Simulation summary

At the r2SCAN+rVV10 level, Tl2MgCl4 [I-42m, No. 121] shows a calculated band-gap energy of 2.4 eV.

According to r2SCAN+rVV10, K3BF6 [Fm-3m] has a calculated band-gap energy of 7.5 eV.

At the r2SCAN+rVV10 level, Fr2HfI6 [Fm-3m, No. 225] shows a calculated band-gap energy of 2.4 eV.

At the DFT (PBE) level, W7Ir11Zn2 [Pmm2, No. 25] shows a calculated band-gap energy of 0.0 eV.

According to DD-r2SCANH with spin-orbit coupling, LiYS2 [R-3m, No. 166] has a calculated band-gap energy of 3.4 eV.

At the r2SCAN meta-GGA level, Fe4Co3Rh [R-3m] shows a calculated band-gap energy of 0.0 eV.

At the HSE06 hybrid DFT level, KTlNi2Cl6 [Fm-3m, No. 225] shows a calculated band-gap energy of 3.2 eV.

At the r2SCAN meta-GGA level, MoIr2B2 [P63/mmc, No. 194] shows a calculated band-gap energy of 0.0 eV.

At the HSEsol level, BaPb2F6 [P-6, No. 174] shows a calculated band-gap energy of 5.2 eV.

At the r2SCAN+rVV10 level, TiMn5Ga3Sn [Pm, No. 6] shows a calculated band-gap energy of 0.0 eV.

According to r2SCAN+rVV10, EuHgSnS4 [Ama2, No. 40] has a calculated band-gap energy of 0.2 eV. Experimentally, EuHgSnS4 (Ama2) has a band gap of 2.14 eV (UV-vis-NIR diffuse reflectance).

At the r2SCAN+rVV10 level, CsAu3P2H2 [P-3m1, No. 164] shows a calculated band-gap energy of 1.8 eV.

At the DFT (PBE) level, BaYCo2O5 [P4/mmm, No. 123] shows a calculated band-gap energy of 0.0 eV.

According to HSE06 hybrid DFT, CsTlF2 [R-3m] has a calculated band-gap energy of 4.8 eV.

At the r2SCAN+rVV10 level, Cs2BaCaSb2 [Pccm, No. 49] shows a calculated band-gap energy of 1.5 eV.

At the HSE06 hybrid DFT level, OsRhSb5Se [P1, No. 1] shows a calculated band-gap energy of 0.3 eV.

According to HSE06 hybrid DFT, Tl2LuInTe4 [I-42m, No. 121] has a calculated band-gap energy of 1.5 eV.

According to HSE06 hybrid DFT, WMo2Se6 [P-62m, No. 189] has a calculated band-gap energy of 1.8 eV.

According to HSE06 hybrid DFT, Rb2AgF [R-3m, No. 166] has a calculated band-gap energy of 0.7 eV.

According to DFT (PBE), TiTaV4 [F-43m, No. 216] has a calculated band-gap energy of 0.0 eV.

According to r2SCAN+rVV10, Be2(CO3)F2 [P321, No. 150] has a calculated band-gap energy of 5.2 eV.

At the r2SCAN meta-GGA level, In2PaF7 [C2/c, No. 15] shows a calculated band-gap energy of 1.8 eV.

At the r2SCAN meta-GGA level, BeIn2S4 [I-42m] shows a calculated band-gap energy of 2.2 eV.

At the r2SCAN+rVV10 level, Li9La2Ge4 [C2/m, No. 12] (no spin) shows a calculated band-gap energy of 0.0 eV.

According to rev-vdW-DF2, ordered CsI0.25Br0.75 [Im-3m, No. 229] has a calculated band-gap energy of 4.1 eV.

According to HSE06 hybrid DFT, Tl2SiS3 [P-1, No. 2] has a calculated band-gap energy of 2.8 eV. When Tl2SiS3 (P-1) is measured, the band gap is 2.6 eV.

At the r2SCAN+rVV10 level, Sr2LaN2 [P63/mmc, No. 194] shows a calculated band-gap energy of 0.0 eV.

At the HSE06 hybrid DFT level, KBr·2H2O [I-42d] shows a calculated band-gap energy of 5.7 eV.

According to HSE06 hybrid DFT, K4CuAlTe4 [I222] has a calculated band-gap energy of 2.8 eV.

According to r2SCAN meta-GGA, LaCo3PtBe4 [I4mm, No. 107] has a calculated band-gap energy of 0.0 eV.

At the HSE06 hybrid DFT level, KSbO3 [R-3] shows a calculated band-gap energy of 4.6 eV.

According to HSE06 hybrid DFT, OsSbP [P21/c, No. 14] has a calculated band-gap energy of 0.9 eV.